First-principles data

Crystal & Symmetry & Method & Remark & Result & experiment \\
\hline
TlCu(CO$_3$)(OH) & P6$_3$/m & r²SCAN+U & the magnetic order is undecided & maximum on-site magnetic moment 0.73 Bohr magnetons; magnetic polarization J 0.11 T; FM stabilisation energy against the most favourable competing order 0.0 meV per magnetic atom & - \\
GeV2O6 & P-1 & r²SCAN+U & the magnetic order is undecided & maximum on-site magnetic moment 0.81 Bohr magnetons; magnetic polarization J 0.25 T; FM stabilisation energy against the most favourable competing order 0.0 meV per magnetic atom & - \\
NiThO$_3$ & Pnma & r²SCAN+U & - & maximum on-site magnetic moment 1.65 Bohr magnetons; magnetic polarization J 0.00 T; FM stabilisation energy against the most favourable competing order -62 meV per magnetic atom & - \\
D03 Fe$_3$Ga & - & DFT-PBEsol & - & maximum on-site magnetic moment 2.39 Bohr magnetons; magnetic polarization J 1.51 T; unsigned degree of spin polarisation at E$_F$ 43 %; FM stabilisation energy against the most favourable competing order 46 meV per magnetic atom & ordered moment = 1.7 μB (for Fe) \\
FeZrTaO$_6$ & P4$_2$nm & r²SCAN+U & - & maximum on-site magnetic moment 4.05 Bohr magnetons; magnetic polarization J 0.00 T; FM stabilisation energy against the most favourable competing order -6 meV per magnetic atom & - \\
rock-salt chromium(III) nitride & Fm$\bar{3}$m & DFT-r2SCAN & - & maximum on-site magnetic moment 2.33 Bohr magnetons; magnetic polarization J 0.00 T; FM stabilisation energy against the most favourable competing order -249 meV per magnetic atom & ordered moment = 2.4 μB (for Cr, in the orthorhombic phase below the Néel point, by neutron diffraction) \\
GdPdZn & P-62m & DFT-r2SCAN & the magnetic order is undecided & maximum on-site magnetic moment 7.12 Bohr magnetons; magnetic polarization J 0.00 T; unsigned degree of spin polarisation at E$_F$ 0.00 %; FM stabilisation energy against the most favourable competing order -1 meV per magnetic atom & - \\
CdMn$_7$O$_{12}$ & Im$\bar{3}$ & DFT-r2SCAN & - & maximum on-site magnetic moment 3.36 Bohr magnetons; unsigned degree of spin polarisation at E$_F$ 100 % & - \\